Calculated properties

r²SCAN gives Be2CoS3 (I-4m2) a calculated minimum direct band gap of 1.12 eV.
r²SCAN predicts that Mn2La2O3Se2 (I4/mmm, no. 139) has a calculated minimum direct band gap of 1.58 eV.
r²SCAN gives Fe2CsAsS (I4mm, no. 107) a calculated minimum direct band gap of 0.54 eV.
r2SCAN+U predicts that γ-sodium ferrite has a calculated minimum direct band gap of 3.57 eV.
HSE gives ZnYPO (R-3m, no. 166) a calculated minimum direct band gap of 1.64 eV.
HSE gives MoK3O4F (R3m, no. 160) a calculated minimum direct band gap of 6.18 eV.
HSE predicts that BaYMgO2(BO3) (P4bm) has a calculated minimum direct band gap of 5.60 eV.
r²SCAN predicts that GaMn2NaO4 (Pmn21, no. 31) has a calculated minimum direct band gap of 1.45 eV.
HSE gives rock-salt LiCl (Fm-3m) a calculated minimum direct band gap of 7.78 eV. In the lab, it shows a band gap of 9.4 eV (rock salt, mostly low-temperature values).
HSE predicts that ZnYAsO (P63mc, no. 186) has a calculated minimum direct band gap of 1.96 eV. Experiment gives ZnYAsO (P4/nmm) a band gap of 1.9 eV (optical).
HSE gives HoSF (P4/nmm, no. 129) (remark: 4f levels left out) a calculated minimum direct band gap of 2.12 eV.
HSE gives MoSr3ON3F (R3m, no. 160) a calculated minimum direct band gap of 3.27 eV.